DFT results

[RPBE] Li4MoO5 (#2), compare: structure: volume V from the Hammer–Hansen–Nørskov functional (RPBE) = 9.73 Å³/atom, ΔEf (RPBE) = -1.981 eV per atom [experiment: volume = 8.91 Å³/atom (diffraction)]
[RPBE] AlCo2Ge2 (#164), compare: mixture: volume V from the Hammer–Hansen–Nørskov functional (RPBE) = 14.06 Å³/atom, ΔEf (RPBE) = -0.247 eV per atom
[RPBE] AgAl (#198), compare: mixture: volume V from the Hammer–Hansen–Nørskov functional (RPBE) = 17.59 Å³/atom, ΔEf (RPBE) = -0.006 eV per atom [experiment: AgAl (R-3m): volume = 17.18 Å³/atom (diffraction)]
[RPBE] BrNTa (#59), compare: mixture: volume V from the Hammer–Hansen–Nørskov functional (RPBE) = 24.37 Å³/atom, ΔEf (RPBE) = -0.902 eV per atom
[RPBE] Li3(N3)Cl2 (C2/m), compare: mixture: volume V from the Hammer–Hansen–Nørskov functional (RPBE) = 15.64 Å³/atom, ΔEf (RPBE) = -0.867 eV per atom
[RPBE] CaB2O4 (Pbcn), compare: structure: volume V from the Hammer–Hansen–Nørskov functional (RPBE) = 12.02 Å³/atom, ΔEf (RPBE) = -2.574 eV per atom [experiment: volume = 10.98 Å³/atom (diffraction), formation enthalpy = -2030.9 kJ/mol, or -3.007 eV/atom (single crystal, 298 K)]
[RPBE] F22In3Lu3Si (#225), compare: mixture: volume V from the Hammer–Hansen–Nørskov functional (RPBE) = 17.48 Å³/atom, ΔEf (RPBE) = -3.113 eV per atom
[RPBE] Y6B7F6 (Amm2), compare: mixture: volume V from the Hammer–Hansen–Nørskov functional (RPBE) = 14.03 Å³/atom, ΔEf (RPBE) = -1.921 eV per atom
[RPBE] InSc2Zr (#123), compare: mixture: volume V from the Hammer–Hansen–Nørskov functional (RPBE) = 23.46 Å³/atom, ΔEf (RPBE) = -0.225 eV per atom, largest atomic magnetic moment calculated with the RPBE functional = 0.00 Bohr magnetons
[RPBE] uranyl sulfate (UO2(SO4)) (#84), compare: structure: volume V from the Hammer–Hansen–Nørskov functional (RPBE) = 19.01 Å³/atom, ΔEf (RPBE) = -2.070 eV per atom [experiment: UO2(SO4) (phase not stated): formation enthalpy = -1845.1 kJ/mol (298.15 K); UO2(SO4) (P21/c): volume = 15.08 Å³/atom (diffraction)]
[RPBE] AgBaH (#63), compare: mixture: volume V from the Hammer–Hansen–Nørskov functional (RPBE) = 26.88 Å³/atom, ΔEf (RPBE) = -0.325 eV per atom
[RPBE] Mo2BC (Cmcm), compare: mixture: volume V from the Hammer–Hansen–Nørskov functional (RPBE) = 10.55 Å³/atom, ΔEf (RPBE) = -0.245 eV per atom
[RPBE] BaCaPt (#62), compare: mixture: volume V from the Hammer–Hansen–Nørskov functional (RPBE) = 32.75 Å³/atom, ΔEf (RPBE) = -0.671 eV per atom
[RPBE] CaF6NaSc (#143), compare: mixture: volume V from the Hammer–Hansen–Nørskov functional (RPBE) = 15.13 Å³/atom, ΔEf (RPBE) = -3.563 eV per atom
[RPBE] aluminum arsenate (AlAsO4) (#109), compare: structure: volume V from the Hammer–Hansen–Nørskov functional (RPBE) = 9.59 Å³/atom, ΔEf (RPBE) = -1.687 eV per atom [experiment: AlAsO4 (P3121): volume = 13.61 Å³/atom (173 K, diffraction), formation enthalpy = -1431.1 kJ/mol, or -2.4721 eV/atom (298.15 K)]
[RPBE] Ga3GeMg (#129), compare: mixture: volume V from the Hammer–Hansen–Nørskov functional (RPBE) = 20.41 Å³/atom, ΔEf (RPBE) = -0.010 eV per atom
[RPBE] Ag2InLa (#225), compare: mixture: volume V from the Hammer–Hansen–Nørskov functional (RPBE) = 24.76 Å³/atom, ΔEf (RPBE) = -0.365 eV per atom [experiment: volume = 22.90 Å³/atom (diffraction)]
[RPBE] Li8Ca3MgF16 (P4/nmm), compare: mixture: volume V from the Hammer–Hansen–Nørskov functional (RPBE) = 11.62 Å³/atom, ΔEf (RPBE) = -3.183 eV per atom
[RPBE] Bi2PtTeSe4 (P3m1), compare: mixture: volume V from the Hammer–Hansen–Nørskov functional (RPBE) = 36.59 Å³/atom, ΔEf (RPBE) = -0.332 eV per atom
[RPBE] Li3Cu2SbO6 (C2/m), compare: mixture: volume V from the Hammer–Hansen–Nørskov functional (RPBE) = 10.60 Å³/atom, ΔEf (RPBE) = -1.232 eV per atom, largest atomic magnetic moment calculated with the RPBE functional = 0.58 Bohr magnetons
[RPBE] Heusler InPd2Y, compare: structure: volume V from the Hammer–Hansen–Nørskov functional (RPBE) = 20.28 Å³/atom, ΔEf (RPBE) = -0.801 eV per atom
[RPBE] Ag2PbBr4 (I4/mmm), compare: mixture: volume V from the Hammer–Hansen–Nørskov functional (RPBE) = 32.92 Å³/atom, ΔEf (RPBE) = -0.564 eV per atom
[RPBE] BaIr2P2 (#139), compare: structure: volume V from the Hammer–Hansen–Nørskov functional (RPBE) = 20.66 Å³/atom, ΔEf (RPBE) = -0.826 eV per atom [experiment: volume = 19.58 Å³/atom (diffraction)]
[RPBE] lanthanum metaborate (LaB3O6) (#15), compare: structure: volume V from the Hammer–Hansen–Nørskov functional (RPBE) = 11.22 Å³/atom, ΔEf (RPBE) = -2.608 eV per atom [experiment: volume = 10.53 Å³/atom (diffraction)]